Simulation summary

compound & space group & theory & V_MLIP (MLIP-relaxed geometry, not DFT-relaxed) [Å^3/atom] & E_f (MLIP energy and geometry, not DFT-relaxed) [eV/atom] & MLP-predicted formation energy with respect to competing phases for a structure relaxed by the MLP only, without DFT [meV atom⁻¹] & lab value \\
\hline
Ta2WC2 & R3m & a learned potential, on a structure that the potential relaxed and DFT didn't & 12.23 & -0.493 & 96 & - \\
B5CN4 & Pmm2 & a learned potential, on a structure that the potential relaxed and DFT didn't & 6.01 & -1.001 & 82 & - \\
CsBiO3 & Pm-3m & a learned potential, on a structure that the potential relaxed and DFT didn't & 15.61 & -1.047 & 176 & - \\
Sc3Pt2AuSiAs2 & Imm2 & a learned potential, on a structure that the potential relaxed and DFT didn't & 18.97 & -1.007 & 190 & - \\
ordered Rb0.75Li0.25Cl & R-3c & a learned potential, on a structure that the potential relaxed and DFT didn't & 30.75 & -2.202 & 22 & - \\
BNOF6 & P1 & a learned potential, on a structure that the potential relaxed and DFT didn't & 11.97 & -1.603 & 70 & - \\
V6W3Zn & R-3m & a learned potential, on a structure that the potential relaxed and DFT didn't & 14.20 & -0.018 & 44 & - \\
GeOsSe & P2_1/c & a learned potential, on a structure that the potential relaxed and DFT didn't & 17.14 & -0.174 & 30 & - \\
In3S4 & Cmmm & a learned potential, on a structure that the potential relaxed and DFT didn't & 21.98 & -0.666 & 67 & In3S4 (Fd-3m): volume = 22.02 Å³/atom (diffraction) \\
Ba3NiO5 & I4/mcm & a learned potential, on a structure that the potential relaxed and DFT didn't & 16.72 & -2.263 & 104 & - \\
TiNb4W2Zn & P4mm & a learned potential, on a structure that the potential relaxed and DFT didn't & 16.68 & -0.029 & 46 & - \\
Cs4Zr3Te8 & R-3m & a learned potential, on a structure that the potential relaxed and DFT didn't & 36.32 & -1.069 & 117 & - \\